DFT results

Task: estimate the PBE result for Co2VGa [Fm-3m].
Answer: lattice parameter along the a axis 5.764 angstrom
When it is measured, a = 5.779 Å.

Q: What does revPBE give for Ni₂YB₂C [I4/mmm]?
A: The lattice parameter along the a axis is 3.559 angstrom and the lattice constant c is 10.493 angstrom.
As measured, it has a = 3.52 Å (approximate).

Task: estimate the vdW-DF3-opt2 result for full-Heusler SnTiNi₂.
Answer: ΔEf -0.46 eV per atom
In experiments on it, the formation enthalpy is -187 kJ/mol (298 K, direct reaction calorimetry).

Q: What does HISS give for ferroelectric TaLiO₃ [R3c] (single point on the r2SCAN geometry)?
A: The calculated lowest direct bandgap is 6.29 eV.
In the lab, TaLiO3 (R3c) shows a smallest direct gap of 4.9 eV (298 K).

Q: What does rVV10 give for SnHf₂C MAX phase?
A: The c33 is 240 GPa, the c44 is 93.6 GPa and the c66 is 85.0 GPa.

Q: What does r²SCAN give for Ta₂ZnO₆ [P4₂/mnm] (remark: of the electrons alone, at long wavelengths)?
A: The index of refraction is 2.25 and the optical birefringence is 0.0797.

Q: What does AM05 give for K3SbS4 [Cmc21] (remark: without LO-TO splitting)?
A: The highest phonon wavenumber at q = 0 (without LO–TO splitting) is 372 1/cm.
As measured, it has a highest zone-centre phonon of 390 cm⁻¹ (powder, Raman).

Q: What does r²SCAN+rVV10 give for L12 Pt₃Lu?
A: The atomic volume is 16.4 Å3/atom.
In experiments on it, the volume is 16.33 Å³/atom (diffraction).

Task: estimate the PBE result for LuSi [Cmcm].
Answer: lattice parameter along the a axis 4.155 angstrom, unit cell dimension b 10.286 angstrom and lattice constant c 3.761 angstrom
In the lab, LuSi (Cmcm) shows a = 4.15, c = 3.75 Å (on the paper's own axes).

Task: estimate the optB88-vdW result for hP12-WB2 [P63/mmc].
Answer: ΔEf -0.29 eV per atom

Q: What does optB88-vdW give for Li₂MoO₆Te [P2₁/c]?
A: The atomic volume is 12.3 Å3/atom.
When it is measured, the volume is 12.17 Å³/atom (293 K, diffraction).

Q: What does r²SCAN, harmonic give for CdSiP₂ chalcopyrite (remark: without LO-TO splitting)?
A: The highest phonon wavenumber at q = 0 (without LO–TO splitting) is 478 1/cm.

Q: What does PBE0 give for Cu [Fm-3m]?
A: The atomic volume is 12.0 Å3/atom.
Measurements on Cu (Fm-3m) find a volume of 11.81 Å³/atom (diffraction).

Task: estimate the BLYP result for α-SnS [Pnma].
Answer: atomic volume 32.8 Å3/atom
Measurements on it find a volume of 24.54 Å³/atom (diffraction).

Q: What does PBE give for AlB2-type TiB2 [P6/mmm]?
A: The K0 is 253 GPa.
Experimentally, it has a bulk modulus of 260 GPa (powder, high-pressure X-ray diffraction).

Q: What does B3LYP give for kesterite Cu2ZnGeS4 [I-4]?
A: The calculated band gap is 2.03 eV.
As measured, Cu2ZnGeS4 (I-4) has a band gap of 2.25 eV (single crystal, spectroscopic ellipsometry at room temperature).